Calculated properties

## SrAgOF (P4/nmm), at 8 GPa
PET-OMat-S (machine-learned potential) results
remark: without LO-TO splitting
highest Γ-point phonon frequency: 402 cm-1

## GaAlO3 (I4/mcm)
SCAN results
volume per atom: 9.3 Å³ per atom

## SrVAs2 (P21/c)
WC results
total magnetic moment per atom: 0.25 μ_B/atom

## Al2B4N3P3 (P3m1)
HSE results
computed energy band gap: 0.00 eV

## CdZn2HgSe2Te2 (Cmm2)
GGA-PBE results
volume per atom: 29.7 Å³ per atom

## V4GaS8 (F-43m)
SCAN results
average DOS within approximately ±0.4 eV of the Fermi level: 0.319 states/eV per atom
spin polarization around the Fermi energy: -27.26 %
largest on-site spin moment: 1.292 μ_B
measured: V4GaS8 (rhombohedral lacunar spinel, R3m): ordered moment 0.22 μB (for V, 1.5 K, powder neutron diffraction)

## Fe4CoNi3 (P4mm), (100) plane strained biaxially by -1.2%
MEAM (force field) results
E(ε) − E(0): 3.608 meV atom⁻¹
average in-plane stress (σ_xx + σ_yy)/2 (tensile > 0): -4.256 GPa

## ordered Mg0.5Zn0.5O (R-3m)
GGA-PBEsol results
direction-averaged hole mass m_h (harmonic mean): 1.076 m0

## WC-type niobium nitride (P-6m2)
GGA-PBE results
volume per atom: 10.9 Å³ per atom
measured: volume 10.44 Å³/atom (diffraction)

## MgCdSn2O6 (R3), [11-20]–[0001] shear strain: +5.4%
GGA-PBE results
E(ε) − E(0): 4.915 meV atom⁻¹
τ_shear: 2.272 GPa

## Co3Ag3Sb2 (P4mm)
GGA-PBEsol results
volume per atom: 15.6 Å³ per atom

## AuAgPb3 (C2)
MACE-MPA-0 (machine-learned potential) results
lowest optical phonon frequency at Γ (imaginary shown as negative): 11.41 cm-1

## MoReTe4 (P-6m2), 4 GPa
rVV10 results
remark: doubtful
total density of states (TDOS) at E_F: 0.687 states/eV per atom

## MgCdZn6O8 (Cm), ε_biax = +1% in the (001) plane, all other strains zero
DFT-LDA results
direction-averaged hole mass m_h (harmonic mean): 0.491 m0

## SrPbF4 (P4/nmm), fixed BaPbF4 cell
HSE06@PBE results
computed energy band gap: 5.52 eV

## ScGaAl2O6 (R3)
GGA-PBEsol results
volume per atom: 9.7 Å³ per atom

## Cu6ZnBi (Pmm2), -2% biaxial strain in the (010) plane
GGA-PBE results
average DOS within approximately ±0.2 eV of the Fermi level: 0.302 states/eV per atom
E(ε) − E(0): 1.988 meV atom⁻¹
average in-plane stress (σ_xx + σ_yy)/2 (tensile > 0): -0.896 GPa

## HfZr2GeO8 (Pmm2)
MACE-MPA-0 (machine-learned potential) results
volume per atom: 11.3 Å³ per atom

## BiSbSeTe2 (P1), +6.75% shear strain between [100] and [001]
PBE+D3(BJ) results
remark: doubtful: it relaxed to a cell whose proportions differ from the given one's by over 8%
computed energy band gap: 0.00 eV

## Ba2CoNiTe4 (P4mm)
GGA-PBEsol results
heat of formation: -0.88 eV per atom

## Mg2GeSiO6 (Cc), ε_biax = +2.4% in the (010) plane, all other strains zero
SevenNet-0 (machine-learned potential) results
E(ε) − E(0): 9.362 meV atom⁻¹
average in-plane stress (σ_xx + σ_yy)/2 (tensile > 0): 5.423 GPa

## Ga5AlN6 (Cm)
GW (G₀W₀@PBE) results
computed direct gap E_g,dir: 3.491 eV

## Ag2TaNbO6 (R3), 6 GPa
GGA-PBEsol results
a: 5.421 Å
lattice parameter c: 13.68 Å
mass density: 8.381 g cm⁻³
average nearest-neighbor distance ⟨d_NN⟩: 2.038 Å
average distance from the Ag site to its 3 nearest neighbors: 2.307 Å

## Hg2SSe (R3m)
r²SCAN results
lowest optical phonon frequency at Γ (imaginary shown as negative): 19.00 cm-1